First-principles data

Calculations on Cd substituting for Al in Cr2AlB2 [Cmmm] (under +1% of biaxial strain in the (100) plane (on the ordered crystal's own axes), 1 in 5) with r²SCAN yield a DOS near EF (about ±0.4 eV) of 0.587 states/eV per atom.
With PBE+D3(BJ), we obtain for monoclinic W2NbTaSe7Te [No. 8] a mean Nb–neighbor distance (6 nearest neighbors) of 2.585 angstrom and a mean Ta–neighbor distance (6 nearest neighbors) of 2.613 angstrom.
When HfSiS (P4/nmm) is measured, the band gap is 0 eV (PbFCl-type tetragonal, metallic, no gap). Calculations on tetragonal HfSiS [No. 129] with WC yield a calculated energy band gap of 0.0 eV.
With SCAN, we obtain for hexagonal TaP [No. 187] (remark: doubtful: it includes the strain energy of another functional's geometry) a ΔEf of -1.0 eV/atom.
Calculations on orthorhombic ordered Sn0.25Si0.75(001) surface [No. 63] (4.0 Å film, hydrogen-capped) with r²SCAN yield a film thickness t between the outermost non-hydrogen atom centers of 2.053 angstrom and a smallest separation between two non-hydrogen atoms of 2.338 angstrom.
Calculations on TiWSe4 [P-6m2] with PBE+D3(BJ) yield a mean atomic volume of 20 A^3/atom.
With HSE06, we obtain for a sheet of ScNbN2Br2 [Pmm2] (2 layers) (remark: doubtful) an IP of 7.6 eV.
Calculations on Co(Li) in cubic LiH [No. 225] (1 in 27) with PBE yield a calculated largest eigenvalue gap in the neighborhood of the Fermi level of 0.965 eV and a calculated E_LUMO − E_HOMO of 0.965 eV.
With PET-MAD-S 1.6 (machine-learned potential), we obtain for orthorhombic AuLiPt2Ba4As4 [No. 44] a transverse acoustic velocity vT in polycrystalline form of 1.996 km/s and a θD^el of 222.0 K.
With PBE, we obtain for monoclinic NbTa5N3 [No. 8] a mean atomic volume of 13 A^3/atom.
With PBEsol, we obtain for As(Se) in tetragonal Pb3SSe2 [No. 139] (1 in 10) an energy of substitution of 1.6 eV.
With LDA, we obtain for cubic MnS(001) surface [No. 225] (9.9 Å film) (remark: not the ground state) a calculated energy band gap of 0.0 eV.
With rigid-ion Morse (force field), we obtain for orthorhombic ordered Mg0.5Zn0.5O [No. 26] a mean atomic volume of 12 A^3/atom.
Calculations on N(P) (next to 2 Al and 2 Ga) in monoclinic AlGa2PAs2 [No. 6] (1 in 4) with PBEsol yield a lattice parameter a of 6.757 angstrom, a cell length b of 3.892 angstrom, a lattice parameter c of 9.547 angstrom, a mean dopant-site bond length (CN = 4) of 2.064 angstrom and a ΔV_atom/V_atom of -4.482 %.
Calculations on vacancy-ordered double perovskite SnCs2I6 with MACE-MPA-0 (machine-learned potential) yield a Hill shear modulus of 3.32 GPa, a Young's modulus (Voigt–Reuss–Hill average) of 8.89 GPa, a C11 of 11.90 GPa, a C12 of 7.68 GPa, a C44 of 4.52 GPa and a Poisson's ratio (Voigt–Reuss–Hill average) of 0.337.
Calculations on tetragonal LaSiGeTaO8 [No. 119] with PBEsol yield a mean atomic volume of 12 A^3/atom.
Calculations on GeAs3 [Im-3m] with PBEsol (remark: doubtful) yield a DOS near EF (about ±0.4 eV) of 0.377 states/eV per atom.
Calculations on Ti(Cr) in rhombohedral CrNaSe2 [No. 166] (1 in 7) with PBE yield an energy of substitution of -1.2 eV.
With r²SCAN+D3(BJ), we obtain for V(Ta)^× (site 2 of 2) in orthorhombic MoTiTa2S8 [No. 25] (24-atom cell) an average displacement of first-nearest-neighbor atoms away from the defect site of 0.051 angstrom and a maximum change in position of a host atom of 0.108 angstrom.
With PBE+D3, we obtain for a neutral Ga vacancy in InGaN2 [Pmc21] (32-atom cell) a net magnetic moment of the simulation cell (spin only) of 3 μ_B and a largest local magnetic moment (spin contribution) of 0.737 μ_B.
Calculations on monoclinic ZnMg5O6(100) surface [No. 12] (6.3 Å film) with rigid-ion Morse (force field) yield an E_surf of 1.1 J/m2.
Calculations on orthorhombic B3As2Sb(100) surface [No. 44] (6.9 Å film) with LDA yield a CBM depth below vacuum of 5.0 eV.
Calculations on Cu(Cd) in defect chalcopyrite Ga2CdTe4 (1 in 5) with PBE (remark: doubtful) yield a net magnetic moment of the simulation cell (spin only) of 0.329 μ_B and a largest local magnetic moment (spin contribution) of 0.052 μ_B.
Calculations on cubic WNb [No. 221] with PBEsol (remark: doubtful: it includes the strain energy of another functional's geometry) yield a mixing enthalpy (reference states: Nb and W, both in space group Im-3m) of -45.83 meV atom⁻¹.